First-principles data

orthorhombic MnFe8Pt3 intermetallic (Pmmm, #47) by WC (remark: not the ground state) => net spin moment 1.92 μB per atom
Ir4Ni (C2/m), at 8 GPa by DFT (PBEsol) => cell volume per atom 13.2 Å^3/atom
triclinic C8H12S4 (P-1, #2), at 1.5 GPa by rVV10 => calculated E_gap 1.23 eV
Pb5SnSe6 (P-3m1), +3% uniaxial strain along [0001], other dimensions held by HSE06 hybrid DFT => ⟨dNN⟩ 3.097 Å, minimum first-shell distance around Sn 3.056 Å, longest Sn–X distance (X = first-shell neighbor) 3.056 Å
Cu2ZnTiS2Se2 (Fmm2) by BEEF-vdW => K0 63 GPa
monoclinic SnGaInPt3La3 (Pm, #6) by r²SCAN+SOC => near-Fermi-level density of states (DOS, window half-width ≈ 0.2 eV) 0.566 states/eV per atom
BaPbTiNbO6 (I4/mmm), at 4.5 GPa by DFT (PBEsol) => cell volume per atom 12.6 Å^3/atom
orthorhombic copper cobalt iodide (Cu2CoI4) (Fmm2, #42) by r2SCAN meta-GGA => cell volume per atom 30.8 Å^3/atom
orthorhombic sodium silver fluoride (NaAgF2) (Pmma, #51) by DFT (PBEsol) (remark: without LO-TO splitting) => highest Γ-point phonon frequency 360 1/cm
trigonal MoSeTe (P-3m1, #164) by HSE06+D3(BJ) => calculated min. direct gap 0.828 eV
trigonal Ni2Co4Al3 intermetallic (P-3m1, #164), using the Ti2Co4Al3 cell parameters by r²SCAN+rVV10 => net spin moment 0.77 μB per atom
monoclinic ruthenium aluminum gallium boride (Ru6Al2GaB6) (C2/m, #12) by DFT (PBEsol) => cell volume per atom 10.5 Å^3/atom
Ti2Al7 (Fmmm) by r²SCAN+rVV10 => near-Fermi-level density of states (DOS, window half-width ≈ 0.2 eV) 0.467 states/eV per atom
Au5Li4 (I4/mmm) by LAK (remark: doubtful) => near-Fermi-level density of states (DOS, window half-width ≈ 0.2 eV) 0.329 states/eV per atom
MgZrNi2 (P4/mmm), P4/mmm order with 33% unlike pairs by r2SCAN meta-GGA => near-Fermi-level density of states (DOS, window half-width ≈ 0.4 eV) 0.653 states/eV per atom
tetragonal calcium magnesium germanide (CaMg2Ge2) (I4/mmm, #139) by DFT-LDA => cell volume per atom 21.1 Å^3/atom
triclinic C7H7NO3S (P-1, #2) by r²SCAN+D3(BJ) => unit-cell parameter a 6.083 Å, b 7.687 Å, lattice parameter c 7.950 Å, crystallographic density Dx 1.663 g cm⁻³, ⟨dNN⟩ 1.181 Å, minimum first-shell distance around N 1.225 Å [experiment: a = 6.152, b = 7.855, c = 7.994 Å (single crystal, 120 K, single-crystal X-ray diffraction, on the paper's own axes)]
rhombohedral Ge3Bi2Te6 (R3m, #160) by HSE06 hybrid DFT => calculated E_gap 0.00 eV [experiment: Ge3Bi2Te6 (R-3m): band gap = 0.24 eV (0 K, intrinsic conductivity against temperature)]
tetragonal Ir8Fe intermetallic (I4/mmm, #139) by DFT (PBEsol) => cell volume per atom 13.7 Å^3/atom
Cu2ZnSiSe4 (Pmn21), at 1 GPa by DFT (PBEsol) => median optical excitation energy 4.316 eV
orthorhombic sodium germanide (NaGe6) (Cmcm, #63) by r2SCAN meta-GGA => unit-cell parameter a 4.065 Å, b 11.78 Å, lattice parameter c 13.02 Å, crystallographic density Dx 4.888 g cm⁻³, ⟨dNN⟩ 2.601 Å
tetragonal Sr3Tl intermetallic (P4/mmm, #123) by HSE12s => K0 17 GPa
hexagonal ordered Cd2PdGa0.5Al0.5 (P-6m2, #187), -1.2% (0001) biaxial strain by r2SCAN meta-GGA => near-Fermi-level density of states (DOS, window half-width ≈ 0.2 eV) 0.201 states/eV per atom, half-trace of the in-plane stress tensor (compression negative) -2.527 GPa
orthorhombic TiSiGe (Fdd2, #43) by r2SCAN meta-GGA => unit-cell parameter a 4.912 Å, b 8.642 Å, lattice parameter c 8.423 Å, crystallographic density Dx 5.521 g cm⁻³, ⟨dNN⟩ 2.578 Å, minimum first-shell distance around Si 2.576 Å
orthorhombic Nb2PtPd3 intermetallic (Pmm2, #25) by PET-OMAD-S (machine-learned potential) => K0 212 GPa
rhombohedral barium aluminum hafnium oxide (BaAl2HfO6) (R-3, #148) by DFT (PBEsol) => VRH shear modulus G 55.66 GPa, polycrystalline Young's modulus (Hill) 143.8 GPa, elastic stiffness constant C11 273.8 GPa, elastic stiffness constant C12 83.80 GPa, elastic stiffness constant C13 40.70 GPa
tetragonal LuHgSn2 intermetallic (P4/nmm, #129) by DFT (PBEsol) => minimum optical phonon frequency ω_min at the Γ point (imaginary modes negative) 40.38 1/cm
Ca2Ir4LiSi3 (P-4m2) by r2SCAN meta-GGA => crystallographic density Dx 9.435 g cm⁻³, ⟨dNN⟩ 2.530 Å, unit-cell parameter a 4.092 Å, lattice parameter c 9.880 Å, average distance from the Li site to its 4 nearest neighbors 2.440 Å
rhombohedral gold tin antimonide (Au2SnSb2) (R-3m, #166), +3% (0001) biaxial strain by DFT (PBEsol) => near-Fermi-level density of states (DOS, window half-width ≈ 0.2 eV) 0.506 states/eV per atom, total energy per atom referenced to zero strain 8.008 meV per atom, half-trace of the in-plane stress tensor (compression negative) 1.775 GPa
orthorhombic SnPb2SeTe2 (Immm, #71) by PET-OMat-S (machine-learned potential) => cell volume per atom 32.9 Å^3/atom
orthorhombic C6H15Cl3CuN2O (Pna2_1, #33), at 1.5 GPa by B1WC => highest spin magnetic moment among all atomic sites 0.623 μ_B
triclinic C4H20B4Cl2N2O6 (P-1, #2), at 2 GPa by HSE06+D3 => unit-cell parameter a 4.837 Å, b 8.526 Å, crystallographic density Dx 1.601 g cm⁻³, ⟨dNN⟩ 1.149 Å, longest Cl–X distance (X = first-shell neighbor) 2.138 Å, volume change -11.37 %